Computed values

We ran DFT-PBE on ZrWC (space group P3m1, #156) (-1.5% biaxial strain in the (11-20) plane) and found that its density of states within about 0.2 eV of the Fermi energy is 0.547 states/eV per atom, its average v_F is 2.207 10⁵ m/s, its ΔE vs. the undeformed cell is 9.282 meV/atom and its mean in-plane stress σ_∥ (positive = tensile) is -6.641 GPa.
When Fe2Co3Pd3 (space group P4mm) (on the lattice of Fe2Co3Ni3) is calculated with DFT-PBE, the density of states within about 0.2 eV of the Fermi energy is 0.756 states/eV per atom, the spin polarization near E_F is -24.06 % and the maximum local spin moment is 2.738 Bohr magnetons.
We ran DFT-PBEsol on TiNb2N3 (space group P-3m1, #164) and found that its density of states within about 0.2 eV of the Fermi energy is 0.446 states/eV per atom.
We ran DFT (LDA) on VNb2CN2 (space group P-6m2, #187) and found that its density of states within about 0.2 eV of the Fermi energy is 0.408 states/eV per atom.
When MnPd2As (space group Fm-3m) is calculated with MS2, the density of states within about 0.2 eV of the Fermi energy is 0.378 states/eV per atom, the average v_F is 5.901 10⁵ m/s, the spin polarization near E_F is 5.47 % and the maximum local spin moment is 4.025 Bohr magnetons.
We ran TPSS on lanthanum dihydride (space group Fm-3m, #225) (on the lattice of LuH2) and found that its density of states within about 0.2 eV of the Fermi energy is 0.193 states/eV per atom and its average v_F is 8.242 10⁵ m/s.
We ran DFT-PBE on Fe2PtCo (space group Pmmm, #47) (on the lattice of Fe2PtPd) and found that its density of states within about 0.2 eV of the Fermi energy is 1.134 states/eV per atom, its average v_F is 2.813 10⁵ m/s, its spin polarization near E_F is -70.93 % and its maximum local spin moment is 2.867 Bohr magnetons.
We ran DFT-PBE on ordered NiGe0.25Si0.75 (space group Pm, #6) (+1.5% uniaxial strain along [100], other dimensions held) and found that its density of states within about 0.2 eV of the Fermi energy is 0.306 states/eV per atom, its ΔE vs. the undeformed cell is 2.272 meV/atom and its uniaxial stress (tension positive) is 3.886 GPa.
We ran DFT (LDA) on Ti4IrCu3 (space group P4/mmm, #123) and found that its density of states within about 0.2 eV of the Fermi energy is 1.165 states/eV per atom.
We ran DFT-PBEsol on Heusler TiNi2Al and found that its density of states within about 0.2 eV of the Fermi energy is 0.852 states/eV per atom, its average v_F is 3.073 10⁵ m/s, its Hill shear modulus is 71.78 GPa, its Young's modulus (Voigt–Reuss–Hill average) is 190.1 GPa, its C11 is 234.0 GPa and its C12 is 153.0 GPa. In the lab, TiNi2Al (phase not stated) shows a Young's modulus of 262.3 GPa (reaction phase in brazed joint, nanoindentation).
We ran DFT-PBE on delta′-niobium(III) nitride (started as P63/mmc) and found that its density of states within about 0.2 eV of the Fermi energy is 0.205 states/eV per atom, its average v_F is 4.490 10⁵ m/s, its Hill shear modulus is 201.2 GPa, its Young's modulus (Voigt–Reuss–Hill average) is 498.0 GPa, its C11 is 587.9 GPa and its C12 is 201.0 GPa. Experiment gives NbN (hexagonal epsilon-NbN, P63/mmc) a shear modulus of 200.5 GPa (ceramic, 300 K, ultrasonic interferometry). Experiment gives NbN (hexagonal) a Young's modulus of 480 GPa.
We ran DFT (r2SCAN) on In3Ga (space group Cmmm) and found that its density of states within about 0.2 eV of the Fermi energy is 0.414 states/eV per atom.
We ran DFT (LDA) on MoGeSi (space group Cmcm) (remark: doubtful) and found that its density of states within about 0.2 eV of the Fermi energy is 0.153 states/eV per atom.
We ran TPSS on L21 YbAu2In and found that its density of states within about 0.2 eV of the Fermi energy is 0.369 states/eV per atom and its average v_F is 10.02 10⁵ m/s.
We ran rVV10 on zinc silicon nitride (space group P-6m2, #187) and found that its density of states within about 0.2 eV of the Fermi energy is 0.310 states/eV per atom, its average v_F is 4.397 10⁵ m/s, its Hill shear modulus is 17.09 GPa, its Young's modulus (Voigt–Reuss–Hill average) is 48.66 GPa, its C11 is 296.0 GPa and its C12 is 292.0 GPa.
We ran optB88-vdW on Pt3Se2Te4 (space group C2/m, #12) (C2/m order with 39% unlike pairs) and found that its density of states within about 0.2 eV of the Fermi energy is 0.342 states/eV per atom.